{"formula": "AgNi4Ca2P3", "sg": "P-4m2", "xc": "r2SCAN+rVV10", "enthalpy of formation [eV per atom]": -0.68}
{"formula": "InRh6Ir", "sg": "P4/mmm", "xc": "r2SCAN+SOC", "enthalpy of formation [eV per atom]": -0.13}
{"formula": "Hg2MgPb3Te6", "sg": "Cmmm", "xc": "PBEsol", "enthalpy of formation [eV per atom]": -0.31}
{"formula": "KUO3", "sg": "Pm-3m", "xc": "TM", "enthalpy of formation [eV per atom]": -2.99, "experiment": "formation enthalpy = -1522.9 kJ/mol (powder, 298.15 K, solution calorimetry)"}
{"formula": "Y4N2STe2", "sg": "C2/m", "xc": "PBEsol", "enthalpy of formation [eV per atom]": -1.77}
{"formula": "Ir3Sc4", "sg": "R-3m", "xc": "r²SCAN", "enthalpy of formation [eV per atom]": -1.01}
{"formula": "NiFe2Hf3", "sg": "I4/mmm", "case": "ordering with I4/mmm symmetry, 56% of pairs unlike", "xc": "PET-OMat-S (machine-learned potential)", "enthalpy of formation [eV per atom]": -0.35}
{"formula": "Mo2ZrSe5Te", "sg": "P3m1", "xc": "MACE-MPA-0 (machine-learned potential)", "remark": "doubtful: it includes the strain energy of another functional's geometry", "enthalpy of formation [eV per atom]": -0.63}
{"formula": "GaAl5Pd3Ru3", "sg": "Cmm2", "xc": "PBEsol", "enthalpy of formation [eV per atom]": -0.79}
{"formula": "ZrCoNiZn", "sg": "F222", "xc": "HSE06", "remark": "doubtful: it includes the strain energy of another functional's geometry", "enthalpy of formation [eV per atom]": -0.21}
{"formula": "Hg5Pb3S7Se", "sg": "P3m1", "xc": "PBEsol", "enthalpy of formation [eV per atom]": -0.22}
{"formula": "Sc4BAs2", "sg": "I4/mmm", "xc": "PET-OMAD-S (machine-learned potential)", "enthalpy of formation [eV per atom]": -0.86}
{"formula": "CePd2Zn3", "sg": "P6/mmm", "xc": "MS1", "remark": "doubtful: it includes the strain energy of another functional's geometry", "enthalpy of formation [eV per atom]": -0.60}
{"formula": "Mn4V3Si", "sg": "Pmmm", "xc": "r²SCAN", "remark": "doubtful", "enthalpy of formation [eV per atom]": -0.31}
{"formula": "Ca2GaTaO6", "sg": "I4/m", "xc": "WC", "remark": "doubtful: it includes the strain energy of another functional's geometry", "enthalpy of formation [eV per atom]": -2.81}
{"formula": "Bi2InTe4", "sg": "Pbam", "xc": "AM05", "remark": "doubtful: it includes the strain energy of another functional's geometry", "enthalpy of formation [eV per atom]": -0.14}
{"formula": "Ag3AsSe3", "sg": "R3c", "xc": "rSCAN", "remark": "doubtful: it includes the strain energy of another functional's geometry", "enthalpy of formation [eV per atom]": -0.13, "experiment": "formation enthalpy = -0.1507 eV/atom (powder, 298 K, EMF with solid electrolyte)"}
{"formula": "Al2CoSr", "sg": "Cmcm", "xc": "MACE-MPA-0 (machine-learned potential)", "enthalpy of formation [eV per atom]": -0.29}
{"formula": "Ti6CoAu", "sg": "I4/mmm", "xc": "r²SCAN", "enthalpy of formation [eV per atom]": -0.14}
{"formula": "ScAuO2", "sg": "R-3m", "xc": "SevenNet-l3i5 (machine-learned potential)", "enthalpy of formation [eV per atom]": -2.22}
{"formula": "NbBaP2O8", "sg": "P-3m1", "xc": "MS-B86bl", "remark": "doubtful: it includes the strain energy of another functional's geometry", "enthalpy of formation [eV per atom]": -2.48}
{"formula": "KMgAsO4", "sg": "I-4", "xc": "TM", "enthalpy of formation [eV per atom]": -1.98}
{"formula": "Zn3Sb2", "sg": "R-3c", "xc": "PET-OMAD-S (machine-learned potential)", "enthalpy of formation [eV per atom]": 0.07, "experiment": "Zn3Sb2 (phase not stated): formation enthalpy = -30.5 kJ/mol (298 K)"}
{"formula": "Co2Ti3Ge4", "sg": "C2/m", "xc": "PBEsol", "enthalpy of formation [eV per atom]": -0.54}